Computed values

Ca4Ge3O10 (space group Cmce) | r2SCANh | average volume per atom 11.7 Å3/atom
NbCoLaCaO6 (space group #4) | r2SCAN | average volume per atom 12.3 Å3/atom
Co4CeB4 (space group #137) | r2SCAN | average volume per atom 9.9 Å3/atom [expt.: volume = 10.04 Å³/atom (diffraction)]
Fe7Sc3B2 (space group #194) | r2SCAN | average volume per atom 12.7 Å3/atom
InTeS (space group #14) | r2SCAN+rVV10 | average volume per atom 28.1 Å3/atom
Sc6Sb5Te (space group #12) | r2SCAN | average volume per atom 25.4 Å3/atom
BeLi2GeS4 (space group #121) | r2SCAN | average volume per atom 18.1 Å3/atom
fresnoite-type VBa2Si2O8 | r2SCAN | average volume per atom 14.5 Å3/atom [expt.: volume = 14.53 Å³/atom (diffraction)]